Computed values

MgZnSi$_{2}$O$_{6}$ (space group No. 15) by r²SCAN => E$_{form}$ -2.77 eV/atom
tetragonal GeS2 (space group I-42d) by HSE06 => E$_{form}$ -0.37 eV/atom; vs experiment: GeS2 (P21/c): formation enthalpy = -125 kJ/mol, or -0.431 eV per atom (at 298 K, by fluorine bomb calorimetry)
W$_{2}$RuIr (space group No. 12) by GGA-PBEsol => E$_{form}$ -0.13 eV/atom
TaNbNi$_{2}$Si$_{2}$ (space group No. 31) by TM (remark: doubtful: it includes the strain energy of another functional's geometry) => E$_{form}$ -0.82 eV/atom
Ca3NiIn3Ge2 (space group P-62m) by r²SCAN => E$_{form}$ -0.57 eV/atom
Na$_{5}$AsO$_{4}$Te (space group No. 129) by r²SCAN => E$_{form}$ -1.64 eV/atom
HfPd5In4 (space group P4/mmm) by r²SCAN => E$_{form}$ -0.61 eV/atom
Cd$_{3}$Zn$_{4}$SSe$_{6}$ (space group No. 8) by PET-OMat-S (machine-learned potential) => E$_{form}$ -0.67 eV/atom
RhPCl2 (space group P3m1) by vdW-DF2 => E$_{form}$ -0.88 eV/atom
Au3InSb2 (space group I4/mmm) by r²SCAN => E$_{form}$ -0.10 eV/atom
MgZr3Ir2NiAl2 (space group Amm2) by HSE06 (remark: doubtful: it includes the strain energy of another functional's geometry) => E$_{form}$ -0.81 eV/atom
Mg3HgTe2Se2 (space group Cmm2) by MS2 (remark: doubtful: it includes the strain energy of another functional's geometry) => E$_{form}$ -0.90 eV/atom
Sn2PtS4Se2 (space group Cm) by r2SCAN+D3(BJ) => E$_{form}$ -0.53 eV/atom
Na$_{2}$Li$_{2}$HfO$_{4}$ (space group No. 12) by BEEF-vdW (remark: doubtful: it includes the strain energy of another functional's geometry) => E$_{form}$ -2.42 eV/atom
Zr$_{3}$Zn$_{3}$N (space group No. 227) by r²SCAN => E$_{form}$ -0.85 eV/atom
Cd$_{2}$Zn$_{8}$Se$_{3}$S$_{5}$Te$_{2}$ (space group No. 5) by SevenNet-l3i5 (machine-learned potential) => E$_{form}$ -0.66 eV/atom
Zr$_{4}$TiIn$_{5}$ (space group No. 123) by r2SCAN+SOC (remark: doubtful: it includes the strain energy of another functional's geometry) => E$_{form}$ -0.40 eV/atom
Pd3AgCuAu3In4 (space group P3m1) by AM05 (remark: doubtful: it includes the strain energy of another functional's geometry) => E$_{form}$ -0.24 eV/atom
hexagonal Laves phase HfFe$_{2}$ by r²SCAN => E$_{form}$ -0.24 eV/atom
Ta$_{2}$MnRu (space group No. 123) by MACE-MPA-0 (machine-learned potential) => E$_{form}$ -0.32 eV/atom
SnSbTe$_{3}$ (space group No. 11) by MACE-MPA-0 (machine-learned potential) (remark: doubtful: it includes the strain energy of another functional's geometry) => E$_{form}$ -0.20 eV/atom
Mn$_{4}$Ru$_{4}$Rh$_{4}$SiGe$_{3}$ (space group No. 215) by r²SCAN (remark: doubtful: it includes the strain energy of another functional's geometry) => E$_{form}$ -0.51 eV/atom
Mg$_{2}$AgGaSeS$_{3}$ (space group No. 8) by r²SCAN => E$_{form}$ -1.11 eV/atom
Cd$_{2}$SnGeP$_{3}$As (space group No. 1) by LDA (remark: doubtful: it includes the strain energy of another functional's geometry) => E$_{form}$ -0.07 eV/atom